When intermetallic AuCu3Sn4 in C2/m (-1.5% biaxial strain in the (001) plane) is calculated with GGA-PBE, the volume is 21 Å³/atom.
We ran optB88-vdW on intermetallic Mg3Au in P63/mmc (-1.6% biaxial strain in the (0001) plane) and found that its volume is 20 Å³/atom. Measurements on unstrained Mg3Au (P63/mmc) find a volume of 19.72 Å³/atom (diffraction).
When Cd4Ga2O7 in P63/mmc is calculated with SevenNet-l3i5 (machine-learned potential), the volume is 14 Å³/atom.
When tin(IV) oxide in P63mc is calculated with PBE+D3, the volume is 13 Å³/atom. Experimentally, SnO2 (P42/mnm) has a volume of 11.92 Å³/atom (diffraction).
We ran LDA on intermetallic YPtMg in P-62m and found that its volume is 20 Å³/atom.
When ordered PtGe0.25Si0.75 in Pm (+1.2% uniaxial strain along [100]) is calculated with GGA-PBEsol, the volume is 15 Å³/atom.
We ran CHGNet 0.3.0 (machine-learned potential) on C16 Zr2Ni in I4/mcm (-1.5% biaxial strain in the (100) plane) and found that its volume is 19 Å³/atom. When unstrained Zr2Ni (I4/mcm) is measured, the volume is 18.47 Å³/atom (diffraction).
We ran LDA on spinel Y2CdS4 (-3% biaxial strain in the (001) plane) and found that its volume is 23 Å³/atom.
When CdIn in Cmmm is calculated with GGA-PBE, the volume is 25 Å³/atom.
We ran MACE-MPA-0 (machine-learned potential) on Ge2N2O in Cmc21 and found that its volume is 14 Å³/atom. Experiment gives it a volume of 13.68 Å³/atom (diffraction).
When Cu3Au5 in I4/mmm is calculated with MACE-MPA-0 (machine-learned potential), the volume is 16 Å³/atom.
We ran GGA-PBEsol on GaNbCGe in P3m1 and found that its volume is 16 Å³/atom.
When ordered Sr0.5Ca0.5Al2Si2 in P2/m (-3% biaxial strain in the (001) plane) is calculated with RPBE, the volume is 21 Å³/atom.
When ordered Sc0.8In0.2N in C2/m (-1% uniaxial strain along [010]) is calculated with GGA-PBEsol, the volume is 11 Å³/atom.
When intermetallic Hf4ZnSn in C2/m (+1.5% biaxial strain in the (001) plane) is calculated with GGA-PBEsol, the volume is 21 Å³/atom.
We ran PET-OMAD-S+D3(BJ) (machine-learned potential) on lead(II) zirconate in Amm2 (-1.6% uniaxial strain along [100]) and found that its volume is 14 Å³/atom. In experiments on unstrained PbZrO3 (Amm2), the volume is 14.36 Å³/atom (diffraction).
When perovskite lanthanum lutetium oxide (-0.8% biaxial strain in the (010) plane) is calculated with GGA-PBEsol, the volume is 14 Å³/atom.
When TaVN2 (tantalum vanadium nitride) in P-6m2 is calculated with LDA, the volume is 9 Å³/atom.
We ran GGA-PBEsol on K3W4S12 in Im-3m (at 8 GPa) and found that its volume is 20 Å³/atom.
We ran PET-OMAD-S+D3(BJ) (machine-learned potential) on LaYO3 in P3m1 and found that its volume is 15 Å³/atom.
We ran PET-MAD-S 1.6 (machine-learned potential) on LiCuCl2 (lithium copper chloride) in R3m (at 1.5 GPa) and found that its volume is 19 Å³/atom.
When CaF2 in Fm-3m is calculated with GGA-PBE, the volume is 14 Å³/atom. Experiment gives CaF2 (Fm-3m) a volume of 13.59 Å³/atom (298 K, diffraction).
We ran r²SCAN on InGa2Al3N6 (indium gallium aluminum nitride) in P31m and found that its volume is 12 Å³/atom.
When SnSi7C8 in P3m1 (-1.6% biaxial strain in the (0001) plane) is calculated with GGA-PBE, the volume is 11 Å³/atom.
We ran GGA-PBE on SrZrBi2 in R-3m and found that its volume is 33 Å³/atom.
We ran GGA-PBE on ordered CdS0.625Se0.375 in P3m1 and found that its volume is 27 Å³/atom.
When ordered Ge0.5SiSn0.5C in Cm (-2% uniaxial strain along [001]) is calculated with PET-OMAD-S (machine-learned potential), the volume is 15 Å³/atom.
When alpha-cobaltous sulfate (-2.4% biaxial strain in the (100) plane) is calculated with r²SCAN, the volume is 11 Å³/atom. Experiment gives unstrained CoSO4 (Pnma) a volume of 11.45 Å³/atom (diffraction).
When ordered Hf0.5Zr0.5O2 in Pmn21 (at 20 GPa) is calculated with PET-OMat-S (machine-learned potential), the volume is 12 Å³/atom.
When potassium hafnium fluoride in C2/c (-1% biaxial strain in the (001) plane) is calculated with PET-OMAD-S (machine-learned potential), the volume is 14 Å³/atom.
When Sr2RuNbO6 (strontium ruthenium niobium oxide) in P4/mmm (+0.8% biaxial strain in the (110) plane) is calculated with SevenNet-0 (machine-learned potential), the volume is 13 Å³/atom.
When VSn3S7Se in P3m1 (+1% biaxial strain in the (0001) plane) is calculated with rev-vdW-DF2, the volume is 22 Å³/atom.